crystal & space group & functional & remark & ω_max(Γ) [cm^-1] & measured \\
\hline
Ba7SiO4(BO3)3Br & P63mc, #186 & r2SCAN meta-GGA & has imaginary modes; without LO-TO splitting & 1286 & - \\
zinc cobalt chromium oxide (ZnCoCr4O8) & F-43m, #216 & r²SCAN+U & without LO-TO splitting & 687 & - \\
gallium tin fluoride (GaSnF5) & Immm, #71 & r2SCAN meta-GGA & has imaginary modes; without LO-TO splitting & 548 & - \\
Y3Si6N11 & P4bm, #100 & r2SCAN meta-GGA & without LO-TO splitting & 1193 & - \\
Na3ScCl6 & P21/c & r2SCAN meta-GGA & without LO-TO splitting & 319 & - \\
monoclinic Y2O3 & C2/m & r2SCAN meta-GGA & without LO-TO splitting & 612 & Y2O3 (Ia-3): highest zone-centre phonon = 592 cm⁻¹ (powder, Raman) \\
monoclinic potassium holmium double tungstate & - & r2SCAN meta-GGA & without LO-TO splitting & 941 & - \\
vacancy-ordered double perovskite Rb2SnBr6 & Fm-3m & r²SCAN+rVV10 & has imaginary modes; without LO-TO splitting & 218 & - \\
strontium tin selenide (Sr4SnSe5) & I4, #79 & r²SCAN+rVV10 & without LO-TO splitting & 153 & - \\
Ca3ZnO4 & Pmn21 & r2SCAN meta-GGA & without LO-TO splitting & 549 & - \\
BaSrSn & Pnma & r2SCAN meta-GGA & without LO-TO splitting & 122 & - \\
NpAm6O12 & R-3 & r2SCAN meta-GGA & without LO-TO splitting & 527 & - \\
magnesium iron vanadium oxide (Mg3Fe4V6O24) & P-1, #2 & r²SCAN+U & has imaginary modes; without LO-TO splitting & 1001 & - \\
NaNO & P21/c, #14 & r2SCAN meta-GGA & without LO-TO splitting & 1367 & - \\
alpha-AgSbS2 & C2/c & r2SCAN meta-GGA & without LO-TO splitting & 325 & - \\
lanthanum nickel tin oxide (La2NiSnO6) & P21/c, #14 & r²SCAN+U & without LO-TO splitting & 649 & - \\
sodium tungsten fluoride (Na3WF7) & Cm, #8 & r²SCAN+U & has imaginary modes; without LO-TO splitting & 574 & - \\
Ca3ZnON2 & P4/mmm, #123 & r2SCAN meta-GGA & without LO-TO splitting & 698 & - \\
Sn(BF4)2 & C2/m & r²SCAN+rVV10 & has imaginary modes; without LO-TO splitting & 1076 & - \\
BaS3O9 & P21, #4 & r2SCAN meta-GGA & without LO-TO splitting & 1332 & - \\
sodium tin phosphide (Na5SnP3) & P21/c, #14 & r2SCAN meta-GGA & without LO-TO splitting & 324 & - \\
cesium difluorophosphate (CsPO2F2) & Pnma, #62 & r2SCAN meta-GGA & without LO-TO splitting & 1317 & - \\
calcium copper oxide (CaCu2O3) & Pmmn, #59 & PBEsol+U & without LO-TO splitting & 620 & - \\
MgMn2Si4O12 & C2, #5 & r²SCAN+U & without LO-TO splitting & 1077 & - \\
alpha-cobalt pyrophosphate & - & r²SCAN+U & without LO-TO splitting & 1225 & - \\
C6H16Cl2N2 & P21/c & r²SCAN+rVV10 & without LO-TO splitting & 3129 & - \\
MgZnSi2O6 & C2/c, #15 & r2SCAN meta-GGA & without LO-TO splitting & 1068 & - \\
lead(II) arsenate (Pb3(AsO4)2) & P21/c, #14 & r2SCAN meta-GGA & without LO-TO splitting & 842 & - \\
Y4N2S3 & C2/m, #12 & r2SCAN meta-GGA & without LO-TO splitting & 662 & - \\
silica (SiO2) & Cm, #8 & r2SCAN meta-GGA & without LO-TO splitting & 1259 & SiO2 (P42/mnm): highest zone-centre phonon = 966.2 cm⁻¹ (Raman) \\
HgBeS2 & Cm & r2SCAN meta-GGA & without LO-TO splitting & 547 & - \\
Sr5Ag2O8 & I4/mmm & r2SCAN meta-GGA & without LO-TO splitting & 556 & - \\